First-principles data

[GGA-PBEsol] ScCu2 (I4/mmm): atomic volume = 15 Å^3/atom
[HSE] rock-salt SrS (Fm-3m): unit-cell edge length a = 6.033 Å; vs experimental value: a = 6.02 Å (cubic)
[vdW-DF-cx] tetraindium triselenide (In4Se3) (Pnnm): unit-cell edge length a = 12.281 Å, b lattice parameter = 15.042 Å, unit cell dimension c = 4.128 Å; vs experimental value: a = 15.297, b = 12.308, c = 4.081 Å (orthorhombic layered, X-ray diffraction, on the paper's own axes)
[r²SCAN0] NbFeSb (F-43m): θ_Debye = 367 K; vs experimental value: Debye temperature = 375 K (polycrystal, calorimetric, C/T vs T² fit below 11 K)
[r²SCAN+D3] Mn4Nb2O9 (P-3c1) (remark: D3 may have made this false): atomic volume = 12 Å^3/atom; vs experimental value: volume = 10.96 Å³/atom (diffraction)
[r²SCANh] HfRh (Pm-3m): ΔHf = -0.9 eV per atom; vs experimental value: formation enthalpy = -191.6 kJ/mol (experimental value quoted from Topor and Kleppa)
[BLYP] α-Ti (P63/mmc): longitudinal wave velocity vl = 6.02 km/s, transverse sound velocity vt = 3.08 km/s, θ_Debye = 393 K; vs experimental value: longitudinal speed of sound = 6130 m/s (293 K), transverse speed of sound = 3182 m/s (293 K), Debye temperature = 415 K (α, A3)
[HSE06+D3] Rh2VSn (I4/mmm) (remark: in its own antiferromagnetic order): net spin moment = 0.0 μB/atom
[r²SCAN+rVV10] marcasite-type OsP2 (Pnnm): atomic volume = 15 Å^3/atom; vs experimental value: volume = 14.45 Å³/atom (120 K, diffraction)
[r²SCANh] caesium antimony bromide (Cs3Sb2Br9) (P-3m1): calculated minimum direct energy gap = 2.59 eV; vs experimental value: optical gap = 2.3 eV (trigonal)
[BEEF-vdW] K2CrO4 (Pnma): ΔHf = -2.1 eV per atom; vs experimental value: formation enthalpy = -333.4 kcal/mol, or -2.065 eV/atom (291 K)
[MS2] Li2In2GeS6 (Cc): unit-cell edge length a = 12.251 Å, b lattice parameter = 7.138 Å, unit cell dimension c = 12.189 Å, beta = 109.93 deg; vs experimental value: a = 12.165, b = 7.084, c = 12.131 Å (single crystal, 296 K, single-crystal diffraction, on the paper's own axes)
[rev-vdW-DF2] LuCo3B2 (P6/mmm): longitudinal wave velocity vl = 6.37 km/s, transverse sound velocity vt = 3.67 km/s, θ_Debye = 554 K; vs experimental value: Debye temperature = 476 K (calorimetric, specific heat)
[GGA-PBEsol] Heusler Co2FeGa: unit-cell edge length a = 5.638 Å; vs experimental value: a = 5.741 Å (polycrystal, 295 K, powder X-ray diffraction)
[r²SCAN] antifluorite sodium monoxide: cohesive energy (Ec) = 3.03 eV per atom; vs experimental value: cohesive energy = 210.8 kcal/mol (atomization energy per formula unit)
[r²SCAN+D3] LiCrGe2O6 (P2_1/c): unit-cell edge length a = 9.512 Å, b lattice parameter = 8.690 Å, unit cell dimension c = 5.311 Å, beta = 103.02 deg; vs experimental value: a = 9.792, b = 8.715, c = 5.335 Å (monoclinic pyroxene, low-temperature, 2 K, neutron powder diffraction, on the paper's own axes)